Calculated properties

monoclinic Ge<sub>11</sub>Si (space group Cm), -0.5% biaxial strain in the (010) plane / GFN1-xTB (tight binding) / calculated band gap: 0.00 eV
InAlO3 (space group Cm) / PBE0@PBE / calculated band gap: 4.14 eV
hexagonal Na3Sb (space group P63/mmc), +0.8% biaxial strain in the (0001) plane / GGA-PBE / calculated band gap: 0.37 eV [experimental value: Na3Sb (hexagonal, P63/mmc): band gap 1.1 eV (n-type photocathode)]
hexagonal Mg<sub>7</sub>Li (space group P-6m2), -1.5% biaxial strain in the (0001) plane, other dimensions held / GGA-PBEsol / calculated band gap: 0.00 eV
GeSi7 (space group R3m) / HSE / calculated band gap: 1.12 eV
Al4P2AsSb (space group Cm), on the lattice of Ga4P2AsSb / HSE / calculated band gap: 1.32 eV
rock-salt SrO (space group Fm-3m) / GGA-PBEsol / calculated band gap: 3.21 eV [experimental value: band gap 5.77 eV]
tetragonal Zr<sub>2</sub>PtNiGe<sub>2</sub> (space group P-4m2) / GGA-PBEsol / calculated band gap: 0.40 eV
tetragonal SiS<sub>2</sub>, +1.5% biaxial strain in the (001) plane / PBEsol0 / calculated band gap: 4.52 eV
monoclinic Rb<sub>2</sub>GeSe<sub>3</sub> (space group C2/m), +1.5% biaxial strain in the (001) plane / PBE0@PBE / calculated band gap: 3.17 eV
rhombohedral CrBr<sub>3</sub> / rev-vdW-DF2 / calculated band gap: 1.32 eV [experimental value: optical gap 1.48 eV (1.6 K, photoluminescence)]
HoB2 (space group P6/mmm), +2% biaxial strain in the (0001) plane / PBE+U (remark: doubtful: the cell isn't fully relaxed) / calculated band gap: 0.00 eV
monoclinic YLuTa<sub>2</sub>O<sub>8</sub> (space group P2) / GGA-PBE / calculated band gap: 4.11 eV
Ir2TlPb2 (space group P-3m1) / GGA-PBEsol / calculated band gap: 0.00 eV
orthorhombic SrPbTi<sub>2</sub>O<sub>6</sub> (space group Pmm2), -2.25% biaxial strain in the (010) plane / PBE0 / calculated band gap: 3.90 eV [experimental value: Pb0.5Sr0.5TiO3 (alloy): optical gap 3.55 eV (film)]
WMoO6 (space group P4cc) / HSE06@PBE / calculated band gap: 2.43 eV